Calculated properties

According to HSE06 hybrid DFT, ScCu₃In₂O₆ (C2/m, #12) has a calculated Eg of 2.4 eV.
According to r²SCAN+rVV10, GaBAl₆N₈ (F4̄3m, #216) has a calculated Eg of 3.7 eV.
At the DFT (PBEsol) level, a (0001)-oriented Mo₃InSe₃ surface (P6₃/m, #176) (6.7 Å slab) shows a calculated Eg of 0.0 eV. Experiment gives bulk Mo3InSe3 (P63/m) a band gap of 0 eV (a metal, no gap).
At the r²SCAN+D4 level, a nanosheet of Bi₂InSbS₂Te₄ (Pm, #6) (2L) shows a calculated Eg of 0.8 eV.
At the DFT-LDA level, MgScIn5HfO12 (C2) shows a calculated Eg of 1.5 eV.
According to PBE+D3(BJ), a (100)-oriented LaCu₂Sn₂ surface (P4/nmm, #129) (4.5 Å slab) has a calculated Eg of 0.0 eV.
At the PBE0@PBE level, a (112̄0)-oriented CuPt-ordered In₀.₅Ga₀.₅P surface (4.1 Å slab) shows a calculated Eg of 3.3 eV. In experiments on bulk In0.5Ga0.5P (CuPt-ordered, R3m), the band gap is 1.85 eV (298 K, ordered alloy, smallest gap observed).
At the DFT-LDA level, Ga₂PN (P4̄m2, #115) shows a calculated Eg of 0.0 eV.
At the DFT (PBE) level, YInScAlN₄ (Cm, #8) shows a calculated Eg of 1.7 eV.
According to DFT-LDA, a (001) film of TiGe2 (about 11 Å thick, with Nb for the outermost Ti) has a calculated Eg of 0.0 eV.
At the rev-vdW-DF2 level, a nanosheet of GeSb₂Te₄ (R3m, #160) (number of layers: 1) shows a calculated Eg of 0.4 eV.
At the PBEsol+D3 level, a nanosheet of SnSTe (P3m1, #156) (3L) shows a calculated Eg of 0.0 eV.
At the DFT (PBE) level, the (010) surface of Al5PAs4 (Cm) (8.0 Å film) shows a calculated Eg of 1.1 eV.
According to r2SCAN meta-GGA, marcasite-type OsP₂ (Pnnm, #58) has a calculated Eg of 0.9 eV. When OsP2 (Pnnm) is measured, the band gap is 1.2 eV (powder, 300 K, optical reflectance).
According to DFT-LDA, Pt₆GeSi₅ (Pm, #6) has a calculated Eg of 0.0 eV.
At the GW (G0W0 from PBE) level, Al₃As₂P (Cmc2₁, #36) shows a calculated Eg of 2.5 eV.
At the WC level, rock-salt PbSe (Fm3̄m, #225) shows a calculated Eg of 0.3 eV. Experimentally, it has a band gap of 0.28 eV (300 K).
According to PBE+D3(BJ), a (101̄1)-oriented BeF₂ surface (P6₂22, #180) (13.3 Å slab) has a calculated Eg of 6.3 eV.
At the DFT-LDA level, a (0001)-oriented KMo₃S₃ surface (P6₃/m, #176) (10.9 Å slab) shows a calculated Eg of 0.0 eV.
At the HSE06 hybrid DFT level, Sn2S3Se (Cm) shows a calculated Eg of 1.7 eV.
At the HSE06@PBE level, a nanosheet of MgCl₂ shows a calculated Eg of 6.0 eV.
At the DFT-LDA level, a nanosheet of CoIrCl₆ (C2, #5) (2L) shows a calculated Eg of 0.8 eV.
According to r2SCAN meta-GGA, θ-Al2O3 (C2/m) has a calculated Eg of 5.3 eV. Experiment gives it a band gap of 7.4 eV (θ).
According to vdW-DF-cx, a nanosheet of TiOBr (Pmmn, #59) (2L) has a calculated Eg of 0.0 eV. Experimentally, bulk TiOBr (Pmmn) has a band gap of 1.65 eV (bulk).